Calculated properties

When PbCdAg₂O₄ [I4̄2m] is calculated with SevenNet-0 (machine-learned potential), the average volume per atom is 17.9 Å³/atom.

When δ′-NbN [P6₃/mmc] is calculated with DFT (PBEsol), the average volume per atom is 10.4 Å³/atom. Experimentally, it has a volume of 10.55 Å³/atom (diffraction).